[phonons at Γ and the response to a field (r²SCAN)] BaThP2 (R-3m), temperature: 600, bands: hse06, carriers: electrons, doping: 19: AMSET input static dielectric constant ε0 = 32.3, effective energy of the polar optical phonons = 34 meV
[r²SCAN+D4] PtTe (R-3m): highest Drude plasma frequency along any direction = 5.35 eV, bulk resistivity times mean free path, ρ0λ = 15.0 10⁻¹⁶ Ω m², ρ × λ (best axis) = 11.7 10⁻¹⁶ Ω m², resistivity–mean free path product along the least favorable axis = 34.6 10⁻¹⁶ Ω m², plasma frequency averaged over directions in the layer plane = 5.35 eV
[r²SCAN] CrFe3Si2 (P-3m1): magnetization M = 0.00 μ_B/atom
[r²SCAN] KNi2In9(10-11) surface (P6/mmm), non-spin-polarized: vacuum work function = 3.57 eV
[r²SCAN+rVV10] Ir3Ge2Te (P21/m): enthalpy of formation = -0.20 eV atom⁻¹
[r²SCAN with the coupling to phonons] ScNi2Si (P63/mmc): Sommerfeld constant γ from r2SCAN = 6.37 mJ/(mol K²)
[HSE06] AgIr3S6 (C2/m): enthalpy of formation = -0.49 eV atom⁻¹
[r²SCAN] Ho5RhAu9 (I4mm): bulk modulus = 116 GPa
[r²SCAN] ordered Mg0.8Zn0.2Ti3N4 (P4/m): width of the transparency window above the lowest plasmon = 0.00 eV, width of the photon-energy interval showing hyperbolic behaviour = 0.00 eV, C* = 19, CIE L* = 53, a* = -5, b* value = -19
[r²SCAN+U] KLiV2Si4O12 (C2/m): mass density = 3.21 g/cc, formation energy ΔEcp relative to the most competing phases = 2 meV per atom
[r²SCANh] BaTi2SnO6 (R3m): enthalpy of formation = -2.93 eV atom⁻¹
[r²SCAN] Pd3Au2Cd (P-3m1): electrical resistivity due to phonon scattering at 300 K in the direction of highest conductivity, calculated with r²SCAN = 3.67 uOhm cm
[r²SCANh] SrNbO2N (Ima2): theoretical minimum vertical gap between the valence and conduction bands = 1.41 eV, theoretical energy gap including spin-orbit interaction = 1.40 eV, mass density = 5.76 g/cc, formation energy ΔEcp relative to the most competing phases = 14 meV per atom [lab value: SrNbO2N (alloy, I4/mcm): band gap = 1.9 eV (optical absorption edge); SrNbO2N (phase not stated): band gap = 1.8 eV]
[r²SCAN+rVV10] AgIn2AsTe2 (I-4m2): κph,a (300 K, r2SCAN BTE) = 2.31 W/m-K, b-axis lattice thermal conductivity at 300 K from the Boltzmann transport equation with r2SCAN = 2.31 W/m-K, c-axis lattice thermal conductivity at 300 K from the Boltzmann transport equation with r2SCAN = 1.28 W/m-K, Λ50 at 300 K (phonon BTE, r2SCAN) = 19.4 nm, average lattice thermal conductivity κL at 300 K without isotope scattering (Boltzmann transport equation, r2SCAN) = 1.97 W/m-K, four-phonon contribution to the total scattering rate of heat-carrying phonons at 300 K (BTE, r2SCAN) = 29.0 %
[r²SCAN] MgZrSb2O8 (Immm): theoretical minimum vertical gap between the valence and conduction bands = 2.48 eV
[HSE06 with independent particles] PbSc2S4 (Pnma), wavelength: 193: α at 193 nm based on the HSE06 electronic structure = 135.26 per μm, ion-clamped IPA dielectric constant computed on HSE06 bands = 7.56
[r²SCAN] HfTaSb (Pnma): shear modulus of elasticity = 68 GPa, Young's modulus = 178 GPa
[r²SCAN+rVV10] Gd2FeIrB4 (P21/m): shear modulus of elasticity = 115 GPa, Young's modulus = 283 GPa
[HSEsol] Mg5Ge4Te9 (P-3m1): enthalpy of formation = -0.54 eV atom⁻¹
[anisotropic Eliashberg theory in r²SCAN] ordered Sr0.25Ca0.75AlSi (P-6m2): anisotropic Migdal–Eliashberg critical temperature Tc calculated with r²SCAN = 6.7 K
[PBEsol] Mn2CoAl3 (P4/mmm): smallest principal value of the phonon-limited resistivity tensor at 300 K = 19.47 uOhm cm, magnitude of the mean phonon-limited current spin polarization = 0.00 %, maximum spin polarization of the phonon-limited current over all directions = 0.00 %
[r²SCAN+D4] Cd2Te3Br4 (P-3m1): mean atomic volume = 31.5 Å³/atom
[r²SCAN] Sr2Pb(001) surface (Pnma): E_vac − E_VBM = 2.58 eV
[r²SCAN, from the optical spectrum] Cu11Zn3GeS15 (Cm): Drude plasma energy ħω_p = 2.72 eV
[r²SCAN+rVV10] Sr2Hg2Nb3O10 (I4/mmm), (001) surface: vacuum work function = 5.16 eV
[HSE06] Na2Cd3SnO6 (P3112): magnetization M = 0.00 μ_B/atom
[r²SCAN+rVV10] InGaSe3 (Cm), (310) surface: specific surface energy = 0.49 J m⁻²
[r²SCAN] MoTc4Si3 (I4/mcm), (321) surface: vacuum work function = 4.50 eV
[r²SCAN] GeSi8C9 (Imm2): shear modulus of elasticity = 198 GPa, Young's modulus = 458 GPa
[r²SCAN] ordered Hf0.5Zr0.5PtGe(101) surface (P-4m2): specific surface energy = 1.82 J m⁻²
[r²SCAN] BaAgP3 (P212121): mass density = 4.79 g/cc, formation energy ΔEcp relative to the most competing phases = 77 meV per atom, cohesive energy of the solid = 3.61 eV atom⁻¹
[r²SCAN] ReRuOsB6 (Pmn21): mass density = 11.02 g/cc, formation energy ΔEcp relative to the most competing phases = 35 meV per atom, cohesive energy of the solid = 6.89 eV atom⁻¹, DOS at the Fermi level = 0.17 per eV per atom